Simulation summary

Q: What does DFT (PBEsol) give for Sc₂Rh₄CdAl (P4/mmm, No. 123) (constrained to the Sc₂Rh₄TlAl lattice)?
A: The average DOS within approximately ±0.2 eV of the Fermi level is 0.332 states/eV per atom, the shear modulus (VRH average) is 73.53 GPa, the Young's modulus (Voigt–Reuss–Hill average) is 190.8 GPa, the C11 is 257.5 GPa, the C12 is 97.65 GPa and the C13 is 116.5 GPa.

In experiments on UIn3 (Pm-3m), the ordered moment is 1 μB (for U).
Task: estimate the TM result for L12 UIn₃ (remark: not the ground state).
Answer: average DOS within approximately ±0.2 eV of the Fermi level 0.607 states/eV per atom, Fermi velocity averaged over the Fermi surface 4.532 10⁵ m/s, spin polarisation in the vicinity of the Fermi level 29.54 % and maximum atom-resolved spin moment 2.427 Bohr magnetons

Q: What does MS-PBEl give for Ge₂C₃ (Imma, No. 74)?
A: The average DOS within approximately ±0.2 eV of the Fermi level is 0.267 states/eV per atom.

Task: estimate the HSE03 result for Zn₂Pd₆B (Fm-3m, No. 225).
Answer: average DOS within approximately ±0.2 eV of the Fermi level 0.215 states/eV per atom